1T-titanium(IV) selenide by vdW-DF-cx -> lattice constant a 3.491 Å, lattice constant c 5.940 Å; vs lab value: a = 3.535, c = 6.004 Å (octahedral)
Sr₄V₂O₄(Se₂O₅)(SeO₃)₄ in Fdd2, No. 43 by GGA-PBEsol -> lattice constant a 12.066 Å, lattice constant b 25.332 Å, lattice constant c 12.815 Å; vs lab value: a = 12.158, b = 25.161, c = 12.859 Å (296 K, diffraction, on the paper's own axes)
Ba₂BiInSe₅ in Cmc2₁, No. 36 by AM05 -> lattice constant a 4.308 Å, lattice constant b 19.178 Å, lattice constant c 13.150 Å; vs lab value: a = 4.328, b = 19.117, c = 13.181 Å (293 K, diffraction, on the paper's own axes)
Nb₄AlC₃ MAX phase by r2SCAN+D3 -> lattice constant a 3.130 Å, lattice constant c 24.163 Å; vs lab value: a = 3.123, c = 24.109 Å (413 MAX phase)
bertrandite (Be₄Si₂O₇(OH)₂) by HSEsol -> lattice constant a 8.661 Å, lattice constant b 15.134 Å, lattice constant c 4.540 Å; vs lab value: a = 8.713, b = 15.268, c = 4.568 Å (diffraction, on the paper's own axes)
paraelectric antimony sulphoiodide by vdW-DF-cx -> lattice constant a 8.437 Å, lattice constant b 4.056 Å, lattice constant c 10.113 Å; vs lab value: a = 8.52, b = 4.1, c = 10.13 Å (diffraction, on the paper's own axes)
C40 chromium disilicide by HSEsol -> lattice constant a 4.324 Å, lattice constant c 6.249 Å; vs lab value: a = 4.428, c = 6.369 Å (hexagonal C40)
chiolite Na₅Al₃F₁₄ by rVV10 -> lattice constant a 7.032 Å, lattice constant c 10.439 Å; vs lab value: a = 7.01, c = 10.41 Å (chiolite)
NdPO4 in P21/c by r2SCAN0 -> lattice constant a 6.387 Å, lattice constant b 6.952 Å, lattice constant c 8.114 Å, cell angle β 126.23 degrees; vs lab value: b = 6.95 Å (diffraction, on the paper's own axes)
CsSmGeSe₄ in P2₁2₁2₁, No. 19 by vdW-DF3-opt2 -> lattice constant a 6.697 Å, lattice constant b 7.071 Å, lattice constant c 18.218 Å; vs lab value: a = 6.707, b = 7.067, c = 18.334 Å (298 K, diffraction, on the paper's own axes)
YCo₃B₂ in P6/mmm, No. 191 by LDA -> lattice constant a 4.907 Å, lattice constant c 2.948 Å; vs lab value: a = 5.02, c = 3.027 Å (polycrystal, X-ray diffraction)
Na₃VB₆O₁₃ in P2₁2₁2₁, No. 19 by LDA -> lattice constant a 7.530 Å, lattice constant b 10.096 Å, lattice constant c 12.163 Å; vs lab value: a = 7.736, b = 10.188, c = 12.57 Å (273 K, diffraction, on the paper's own axes)